Calculated properties

## FeMnO2 in C2/m
DFT-PBE results
largest spin moment on one atom: 3.906 μB

## orthorhombic InAl5As6 (indium aluminum arsenide) in Pmm2
optB88-vdW results
hole mass (harmonic mean over directions): 0.384 m_e

## IrCo2Al6 in P4/mmm, at 4 GPa
DFT-PBEsol results
volume: 15.0 Å³/atom

## HfCo6Ge6 in P6/mmm, -0.8% uniaxial strain along [1-100]
DFT-PBE results
volume: 13.2 Å³/atom

## tetragonal Al2PAs in P-4m2, +2% uniaxial strain along [110]
r2SCAN+rVV10 results
energy relative to the unstrained cell: 2.362 meV/atom
uniaxial stress, positive in tension: 1.812 GPa

## cubic perovskite YAlO3 in Pm-3m
SevenNet-0+D3(BJ) (machine-learned potential) results
lowest optical phonon at the zone centre (negative if imaginary): -63.69 cm⁻¹

## monoclinic GaAlNP in Cm
DFT-PBEsol results
formation energy: -0.58 eV/atom

## orthorhombic Hf2VTaSi4 (hafnium vanadium tantalum silicide) in Pmmm
DFT-r2SCAN results
density of states within about 0.2 eV of the Fermi level: 0.454 states/eV per atom

## hexagonal CdS (cadmium sulfide) in P6_3mc
DFT-r2SCAN results
volume: 25.5 Å³/atom
measured: CdS (F-43m): volume = 24.81 Å³/atom (diffraction)

## orthorhombic HfGeTi2O8 in Pmm2
r2SCAN+rVV10 results
volume: 10.9 Å³/atom

## monoclinic In2GaAlO6 (indium gallium aluminum oxide) in Cm
DFT-PBEsol results
lattice constant a: 12.93 Å
lattice constant b: 3.202 Å
lattice constant c: 5.971 Å
density: 5.789 g/cm³
mean distance to the nearest neighbour: 1.873 Å
β of the conventional cell: 101.4 °

## monoclinic Mn3Fe4AgO12 (manganese iron silver oxide) in C2/m
PBE+U results
formation energy: -1.56 eV/atom

## WC-type MoP
DFT-r2SCAN results
volume: 14.4 Å³/atom
measured: volume = 14.35 Å³/atom (diffraction)

## Na5Cl3Br2 in Immm
PET-OMat-S (machine-learned potential) results
remark: without LO-TO splitting
highest zone-center phonon frequency: 204 cm-1

## CdMnTe2 in R3m
BLYP results
remark: not the ground state
net magnetic moment: 1.25 μB/atom

## trigonal Hg4SSe3 in P3m1, on the lattice of Cd4SSe3
DFT-r2SCAN results
mean distance to the nearest neighbour: 2.616 Å
mean distance from the Hg site to its 4 nearest neighbours: 2.632 Å